According to PBEsol, tetragonal Rb₂TeCl₄I₂ [I4/mmm] (under 4.5 GPa pressure) (remark: without LO-TO splitting) has a highest zone-center phonon frequency of 296 cm-1. At the PBEsol level, Ca4GeS5 [I4] (at 2 GPa) (remark: without LO-TO splitting) shows a highest zone-center phonon frequency of 274 cm-1. According to PBEsol, monoclinic CuAuBi₃ [P2₁/m] (remark: without LO-TO splitting) has a highest zone-center phonon frequency of 177 cm-1. At the PBEsol level, rhombohedral In₂Al₃N₅ [R3m] (under 15 GPa pressure) (remark: without LO-TO splitting) shows a highest zone-center phonon frequency of 898 cm-1. At the PET-OMat-S (machine-learned potential) level, FeSi-type MnSi (remark: without LO-TO splitting) shows a highest zone-center phonon frequency of 460 cm-1. When it is measured, the highest zone-centre phonon is 450.9 cm⁻¹ (B20 cubic, single crystal, 40 K, inelastic neutron scattering). At the PBEsol level, orthorhombic LaO₂ [Amm2] (remark: without LO-TO splitting) shows a highest zone-center phonon frequency of 853 cm-1. According to PBEsol, rhombohedral CoNi₃ [R-3m] (remark: without LO-TO splitting) has a highest zone-center phonon frequency of 310 cm-1. According to PET-OMat-S (machine-learned potential), trigonal Pb₂CdS₃ [P-3m1] (remark: without LO-TO splitting) has a highest zone-center phonon frequency of 228 cm-1. At the PBEsol level, tetragonal Na₂InGaTe₄ [I-42m] (remark: without LO-TO splitting) shows a highest zone-center phonon frequency of 217 cm-1. At the r²SCAN level, half-Heusler ScPtSb ((110) in-plane biaxial strain of -3%) (remark: without LO-TO splitting) shows a highest zone-center phonon frequency of 258 cm-1. At the HSE06 level, rhombohedral LaPd₂Al [R-3m] (remark: without LO-TO splitting) shows a highest zone-center phonon frequency of 276 cm-1. According to HSE06, cubic TiNbVW [F-43m] ((001) in-plane biaxial strain of +0.75%) (remark: without LO-TO splitting) has a highest zone-center phonon frequency of 227 cm-1. According to MACE-MPA-0 (machine-learned potential), tetragonal LaOF [P4/nmm] (cell parameters taken from PrOF) (remark: without LO-TO splitting) has a highest zone-center phonon frequency of 493 cm-1. At the PBEsol level, monoclinic Na₂MoO₂Se₂ [C2/c] (remark: without LO-TO splitting) shows a highest zone-center phonon frequency of 885 cm-1. At the r²SCAN level, hexagonal CdTi₅ [P-6m2] (under 10 GPa pressure) (remark: without LO-TO splitting) shows a highest zone-center phonon frequency of 291 cm-1. According to PET-OMAD-S (machine-learned potential), orthorhombic TaNb₂HfN₄ [Pmm2] (remark: without LO-TO splitting) has a highest zone-center phonon frequency of 560 cm-1. At the MACE-MPA-0 (machine-learned potential) level, orthorhombic Ag₅Pt [Pmmm] (remark: without LO-TO splitting) shows a highest zone-center phonon frequency of 150 cm-1. According to LDA, trigonal LaScNi₂Sn₂ [P-3m1] (remark: without LO-TO splitting) has a highest zone-center phonon frequency of 229 cm-1. At the Stillinger-Weber (force field) level, Cd2Hg2ZnS5 [R3m] (+0.75% biaxial strain in the (0001) plane) (remark: without LO-TO splitting) shows a highest zone-center phonon frequency of 440 cm-1. According to HSE06, tetragonal RbMgBi [P4/nmm] ((110) in-plane biaxial strain of -1.5%) (remark: without LO-TO splitting) has a highest zone-center phonon frequency of 248 cm-1. At the PBEsol level, SrVF6 [R-3m] (+2% biaxial strain in the (11-20) plane) (remark: without LO-TO splitting) shows a highest zone-center phonon frequency of 616 cm-1. According to PBEsol, NaCdAsO4 [I-4] (on the lattice of NaZnAsO4) (remark: without LO-TO splitting) has a highest zone-center phonon frequency of 792 cm-1. According to PBEsol, HfSi4C5 [P3m1] (remark: without LO-TO splitting) has a highest zone-center phonon frequency of 887 cm-1. At the PBEsol level, rhombohedral Na₂ClBr [R-3m] (remark: without LO-TO splitting) shows a highest zone-center phonon frequency of 207 cm-1. At the r²SCAN level, Mg2Cd3S3Se2 [R3m] (remark: without LO-TO splitting) shows a highest zone-center phonon frequency of 363 cm-1. According to vdW-DF2, L12 Pd₃Sn ((001) in-plane biaxial strain of +2.4%) (remark: without LO-TO splitting) has a highest zone-center phonon frequency of 155 cm-1. According to HSE06, OsRuFe2P8 [C2/m] (-1% uniaxial strain along [001]) (remark: without LO-TO splitting) has a highest zone-center phonon frequency of 530 cm-1. According to PET-OMat-S (machine-learned potential), tetragonal AgGa₃As₂Te₂ [P-4m2] (remark: without LO-TO splitting) has a highest zone-center phonon frequency of 244 cm-1. According to PBEsol, rhombohedral Al₂NP [R3m] (under 5 GPa pressure) (remark: without LO-TO splitting) has a highest zone-center phonon frequency of 667 cm-1. At the PET-OMat-S (machine-learned potential) level, LiGaSn [Fmmm] (remark: without LO-TO splitting) shows a highest zone-center phonon frequency of 442 cm-1. According to PET-OMAD-S (machine-learned potential), tetragonal Ga₄AsPSb₂ [I-4] (+1.5% [100] uniaxial strain, lateral dimensions fixed) (remark: without LO-TO splitting) has a highest zone-center phonon frequency of 330 cm-1. At the SevenNet-0 (machine-learned potential) level, trigonal Mg₂HgZn₅Se₈ [P3m1] (remark: without LO-TO splitting) shows a highest zone-center phonon frequency of 277 cm-1.